Calculated properties

Task: estimate the GGA-PBE result for hexagonal HfMoN2 (P-6m2, #187).
Answer: cell volume per atom 12.7 Å³ per atom

Q: What does PBE+U give for YV4Mn3O12 (C2/m)?
A: The cell volume per atom is 10.8 Å³ per atom.

Q: What does r²SCAN+rVV10 give for orthorhombic Sn2SSe (Pmm2, #25)?
A: The cell volume per atom is 25.8 Å³ per atom.

Q: What does PBE+U give for Rb3NiV2O8 (P-3m1)?
A: The cell volume per atom is 16.8 Å³ per atom.

Task: estimate the PET-OMat-S (machine-learned potential) result for orthorhombic Mn2Fe2N (Cmmm, #65).
Answer: cell volume per atom 10.3 Å³ per atom

Q: What does MACE-MPA-0 (machine-learned potential) give for rhombohedral ScInGa2O6 (R3, #146) ((0001) biaxial strain, ε = +2.25%)?
A: The cell volume per atom is 11.5 Å³ per atom.

As measured, TaB2 (P6/mmm) has a volume of 8.98 Å³/atom (diffraction).
Task: estimate the MACE-MPA-0 (machine-learned potential) result for AlB2-type tantalum diboride.
Answer: cell volume per atom 9.2 Å³ per atom

Task: estimate the PBE+D3(BJ) result for monoclinic AuInCl4 (C2/m, #12).
Answer: cell volume per atom 25.7 Å³ per atom

Q: What does GFN1-xTB (tight binding) give for orthorhombic Sn2SiGe3 (Imm2, #44) ((001) biaxial strain, ε = +0.5%)?
A: The cell volume per atom is 26.4 Å³ per atom.

Task: estimate the PBE+D3(BJ) result for rhombohedral In2Ga2AlP5 (R3m, #160) (under an applied pressure of 0.5 GPa).
Answer: cell volume per atom 22.3 Å³ per atom

Q: What does PET-OMat-S (machine-learned potential) give for monoclinic Mg2YVO6 (Cc, #9)?
A: The cell volume per atom is 12.8 Å³ per atom.

Task: estimate the PBE+U result for Sr2LuFeO5 (Ima2).
Answer: cell volume per atom 15.5 Å³ per atom

Q: What does PET-OMAD-S (machine-learned potential) give for monoclinic Ti2SiGe (P2/m, #10) ((001) biaxial strain, ε = +1.5%)?
A: The cell volume per atom is 15.1 Å³ per atom.

Q: What does GGA-PBEsol give for SnSi4Ge5 (Imm2)?
A: The cell volume per atom is 22.6 Å³ per atom.

Task: estimate the GGA-PBEsol result for hexagonal Li6CSe (P-6m2, #187) (under an applied pressure of 12 GPa) (remark: doubtful).
Answer: cell volume per atom 10.5 Å³ per atom

Task: estimate the GGA-PBEsol result for monoclinic GST (Cm, #8) (uniaxially strained by +2.4% along [001]).
Answer: cell volume per atom 30.4 Å³ per atom